We ran PBEsol on AgNaIn2Te4 [Fmm2] and found that its lattice parameter along the a axis is 9.024 angstrom, its b-axis lattice constant is 9.026 angstrom, its c-axis lattice parameter is 13.70 angstrom, its calculated density is 5.184 g/cc and its nearest-neighbor distance averaged over all atoms is 2.797 angstrom.
We ran PBEsol on WCrSi4C6 [P3m1] and found that its lattice parameter along the a axis is 3.090 angstrom, its c-axis lattice parameter is 15.80 angstrom, its calculated density is 5.340 g/cc, its nearest-neighbor distance averaged over all atoms is 1.901 angstrom, its shortest bond length from Si to its first coordination sphere is 1.872 angstrom and its maximum first-shell Si–neighbour separation r_max is 1.939 angstrom.
We ran r2SCAN on Sc6O [P-31m] and found that its lattice parameter along the a axis is 5.712 angstrom, its c-axis lattice parameter is 5.227 angstrom, its calculated density is 3.213 g/cc, its nearest-neighbor distance averaged over all atoms is 2.249 angstrom, its shortest bond length from O to its first coordination sphere is 2.249 angstrom and its maximum first-shell O–neighbour separation r_max is 2.249 angstrom.
When MgTi2TaO6 [R3] ((0001) biaxial strain, ε = -1.6%) is calculated with r2SCAN, the lattice parameter along the a axis is 5.079 angstrom, the c-axis lattice parameter is 14.08 angstrom, the calculated density is 6.286 g/cc, the nearest-neighbor distance averaged over all atoms is 2.002 angstrom, the shortest bond length from O to its first coordination sphere is 1.974 angstrom and the maximum first-shell O–neighbour separation r_max is 2.124 angstrom.
We ran r2SCAN on Au2CuSn4 [C2/m] and found that its lattice parameter along the a axis is 12.77 angstrom, its b-axis lattice constant is 4.186 angstrom, its c-axis lattice parameter is 7.080 angstrom, its calculated density is 9.817 g/cc, its nearest-neighbor distance averaged over all atoms is 2.700 angstrom and its lattice angle β of the conventional cell is 123.6 degrees.
We ran r2SCAN on Pb3Hg5S8 [P3m1] and found that its lattice parameter along the a axis is 4.226 angstrom, its c-axis lattice parameter is 30.32 angstrom, its calculated density is 6.661 g/cc and its nearest-neighbor distance averaged over all atoms is 2.621 angstrom.
When ordered AlP0.5As0.5 [I-42d] is calculated with HSE06, the lattice parameter along the a axis is 7.880 angstrom, the b-axis lattice constant is 7.880 angstrom, the c-axis lattice parameter is 11.14 angstrom, the calculated density is 3.071 g/cc and the nearest-neighbor distance averaged over all atoms is 2.394 angstrom.
When SrAuAl2Ge [I4mm] (pressurized to 1.5 GPa) is calculated with r2SCAN, the lattice parameter along the a axis is 4.271 angstrom, the c-axis lattice parameter is 11.23 angstrom, the calculated density is 6.668 g/cc, the nearest-neighbor distance averaged over all atoms is 2.693 angstrom, the shortest bond length from Al to its first coordination sphere is 2.533 angstrom and the maximum first-shell Al–neighbour separation r_max is 3.020 angstrom.
We ran r2SCAN on CaAu4Sb2 [R-3m] and found that its lattice parameter along the a axis is 4.692 angstrom, its c-axis lattice parameter is 25.05 angstrom, its calculated density is 11.17 g/cc and its nearest-neighbor distance averaged over all atoms is 2.795 angstrom.
When ordered In0.25Ga0.75S [R3m] is calculated with HSE06+D3, the lattice parameter along the a axis is 3.658 angstrom, the c-axis lattice parameter is 48.25 angstrom, the calculated density is 4.029 g/cc and the nearest-neighbor distance averaged over all atoms is 2.380 angstrom.
When K2CuC2O6 [Fdd2] (pressurized to 9 GPa) is calculated with r2SCAN, the lattice parameter along the a axis is 10.67 angstrom, the b-axis lattice constant is 17.83 angstrom, the c-axis lattice parameter is 5.379 angstrom, the calculated density is 3.399 g/cc, the nearest-neighbor distance averaged over all atoms is 1.563 angstrom and the shortest bond length from O to its first coordination sphere is 1.248 angstrom. In the lab, K2CuC2O6 (Fdd2) at ambient pressure shows a density of 2.79 g/cm³ (single crystal). In the lab, K2CuC2O6 (Fdd2) shows a = 11.425, b = 17.658, c = 6.154 Å (diffraction, on the paper's own axes).
When TiRh4Zn2Ge [P4/mmm] (-1% biaxial strain in the (001) plane) is calculated with r2SCAN, the lattice parameter along the a axis is 4.167 angstrom, the calculated density is 10.19 g/cc and the nearest-neighbor distance averaged over all atoms is 2.586 angstrom.
We ran r2SCAN on Ta3B4 [Immm] ((001) biaxial strain, ε = -1.2%) and found that its lattice parameter along the a axis is 3.099 angstrom, its b-axis lattice constant is 3.250 angstrom, its c-axis lattice parameter is 14.12 angstrom, its calculated density is 13.69 g/cc, its nearest-neighbor distance averaged over all atoms is 2.060 angstrom and its shortest bond length from Ta to its first coordination sphere is 2.357 angstrom. As measured, Ta3B4 (Immm) has a = 3.133 Å (on the paper's own axes). As measured, unstrained Ta3B4 (Nb3B4 type, Immm) has a density of 13.6 g/cm³ (X-ray).
We ran r2SCAN on MnP-type zirconium monotelluride [Pnma] and found that its lattice parameter along the a axis is 7.437 angstrom, its b-axis lattice constant is 3.811 angstrom, its c-axis lattice parameter is 6.996 angstrom, its calculated density is 7.331 g/cc, its nearest-neighbor distance averaged over all atoms is 2.885 angstrom and its shortest bond length from Te to its first coordination sphere is 2.885 angstrom. As measured, it has a = 7.391, b = 3.772, c = 6.943 Å (293 K, diffraction, on the paper's own axes).
When VMo2TaS8 [P3m1] is calculated with r2SCAN+rVV10, the lattice parameter along the a axis is 3.218 angstrom, the c-axis lattice parameter is 24.59 angstrom, the calculated density is 5.121 g/cc and the nearest-neighbor distance averaged over all atoms is 2.411 angstrom.
We ran HSE06 on Pb4CdTe5 [I4/mmm] ((001) biaxial strain, ε = +1%) and found that its lattice parameter along the a axis is 4.612 angstrom, its c-axis lattice parameter is 31.91 angstrom, its calculated density is 7.726 g/cc, its nearest-neighbor distance averaged over all atoms is 3.100 angstrom, its shortest bond length from Cd to its first coordination sphere is 2.981 angstrom and its maximum first-shell Cd–neighbour separation r_max is 3.261 angstrom.